* Ga-P bond breaking by H2O in the water-solvated Ga(OH)2(H2O)-PH2 cluster model of GaP, no further explicit waters, etchant at 1 mol/L, hydrolysis: ωB97M-V/SMD//B3LYP-D4 (remark: this method missed its lab check; the change with temperature is unreliable; the metal has fewer neighbors than in many solids, so may react far more easily than its film; the metal may hold too few waters; ωB97M-V's barriers on metals are below measured ones) maximum Gibbs energy rise from the reactants or any minimum to a later transition state at 80 °C 93.2 kJ/mol, log10 of the per-bond transition state theory rate in s⁻¹ at 80 °C in pure H2O -0.9, maximum Gibbs energy rise from the reactants or any minimum to a later transition state at 160 °C 101.6 kJ/mol, log10 of the per-bond transition state theory rate in s⁻¹ at 160 °C in pure H2O 0.7
* β-Si3N4, As substituting for Si (As_Si), net spin moment: 1 μB for charge 0, 0 μB for charge -1, metastable defect configuration for charge 0: HISS (remark: it has rearranged away from the named sites; one charge is never the lowest (negative U); such values missed their lab check) PL FWHM (0 K, electron capture, initial charge 0) 0.71 eV, free-to-bound emission linewidth at 0 K (hole capture in charge state -1) 0.69 eV
* bromine-terminated Ge(001)-2×1 surface, reaction H(g) + Br* → HBr(g) (abstraction by a radical) at a surface Ge atom, periodic surface cell, 2.56 nm²: HSE06-D3(BJ)//r2SCAN+rVV10 (remark: not checked against measurements) adsorption energy of the reactant before it reacts (negative values mean binding) -0.03 eV, net reaction energy including product desorption, from separated reactants to separated products -0.62 eV, E_rxn with the gaseous product still adsorbed, relative to the separated reactants -1.01 eV, product desorption energy 0.38 eV
* gas-phase reaction WCl5 + HOSiH2OSiH2OH → W(OSiH2OSiH2OH)Cl4 + HCl, path: proton relay through the neighboring OH; second reactant: a molecular model of a pair of neighbouring silanols; surface modeled: silica: PBE0-D3(BJ)//ωB97X-D3(BJ) (remark: not checked against measurements; the direct proton transfer may be lower; strong spin-orbit coupling is left out) enthalpic barrier at 298 K from infinitely separated reactants along the doublet reaction path -42.9 kJ/mol
* Gd in place of Hf at the head-to-tail 90° domain wall on (011) in polar orthorhombic (Pca21) HfO2, a twin that exchanges b and c, by the operation (a,c,b), charge -1, defect at (0, 0, 0) of the non-polar parent's cell, one defect per 74 Å² of wall: r2SCAN+rVV10 (remark: not checked against measurements; the periodic cell distorts the wall's potential step; the wall slides freely from some places; uncorrected for its images' field, which can attract the wall) E_bind (defect–wall, positive when attractive) 0.049 eV
* tetragonal YC2 [I4/mmm]: RPBE a 3.717 Å, unit-cell edge length c 6.223 Å; vs experiment: a = 3.664, c = 6.169 Å (diffraction)
* In-Ga-Zn oxide (amorphous, 4:1:1 metal atomic ratio), O atom (bonded to 2 In, 1 Ga and 1 Zn; 2.61 Å from the defect) at an O vacancy holding two H (charge 0; as two H on metals; the missing O was bonded to 2 In, 1 Ga and 1 Zn; nearest metals Ga at 2.0 Å, In at 2.4 Å, Zn at 2.4 Å, In at 2.5 Å and In at 3.2 Å): DFT-r2SCAN (remark: such values missed their lab check; a learned potential made the glass; the sign means little, as η is near 1) ¹⁷O QCC (C_Q) -2.93 MHz, η_Q 0.90
* W [Im-3m], O at a vacancy trap site, oxygen with 5 W in its first coordination shell: DFT-r2SCAN (remark: rough, from a coarse k-mesh) V_rel -3.4 Å3
* individual Ta atom on a free-standing 1H-WSe2 membrane with a hole of one W atom and the six Se atoms bonded to it: HSE06+rVV10 on r2SCAN+rVV10 geometries (remark: not checked against measurements; may not be converged; the empty opening is metastable; leaving the opening costs more) ΔE‡ for passage through the sheet, relative to the landing site 0.46 eV
* zinc blende Si0.5Ge0.5, Y substituting for Si (Y_Si), ordered-alloy cell, N↑ − N↓ equivalent to 1 μB with defect charge 0 and 0 μB with defect charge -1: HISS offset ΔQ of the potential energy curve minima for charge states 0 and -1 4.90 amu^½ Å, largest atom displacement on changing charge state, 0/-1 0.40 Å
* aqueous cleavage of the Si-O bond of Si(OH)3-OC2H5 (a cluster model of deposited SiO2) by acid hydrolysis with H3O⁺, 3 additional explicit water molecules, 1 M etchant, associative mechanism: PBE0-D3(BJ)/SMD//B3LYP-D4 (remark: this method missed its lab check; the change with temperature is unreliable; probably too high, as the hydronium must stay beside the bond) log10 of the per-bond transition state theory rate in s⁻¹ at 80 °C in 1 M etchant 1.0, log10 of the per-bond transition state theory rate in s⁻¹ at 160 °C in 1 M etchant 1.3
* C [Fd-3m], substitutional Cl dopant (Cl_C), charge -1, spin 1, about C2v symmetry, nucleus: C with 4 C at 1.53 to 1.55 Å, 2.33 Å from the atom with the most spin, mean of 4 alike: DFT-HSE06 principal ¹³C hyperfine coupling constant of smallest magnitude 17.2 MHz, intermediate-magnitude principal value of the ¹³C hyperfine tensor 17.3 MHz, principal ¹³C hyperfine coupling constant of largest magnitude 21.6 MHz, core-polarization contribution to the ¹³C isotropic hyperfine coupling constant -0.91 MHz
* gas-phase dissociation SiMe3(acac) → SiMe2(acac) + CH3, acac: acetylacetonato: PBE0-D3(BJ)//ωB97X-D3(BJ) (remark: not checked against measurements) bond dissociation energy (BDE) at 0 K 1.73 eV
* single substitutional Mg impurity in the surface plane of Cu(110): BEEF-vdW on rescaled rev-vdW-DF2 geometries (remark: the same calculation in rev-vdW-DF2 missed its lab check on pure metals) substitution energy of Mg for Cu relative to bulk Mg and bulk Cu -0.62 eV, ΔE_seg (this site minus the equivalent site at 3.7 Å depth) -0.50 eV
* Mo adatom on Nb(110): DFT-PBEsol (remark: the same calculation in r2SCAN+rVV10 missed its lab check on barriers) minimum activation energy for surface diffusion by hopping 0.441 eV
* Cr on Hf's site in free-standing monolayer 1T-HfS2: r2SCAN+rVV10+SOC (remark: a shallow level, mostly set by the cell's size; depends on the cell's size; one charge is never the lowest in HSE06 (negative U); such values missed their lab check) trap level E_t − E_v (-/0) 0.22 eV, trap depth E_c − E_t (-/0) 1.34 eV, defect level ε(0/-1) with respect to the vacuum level -6.42 eV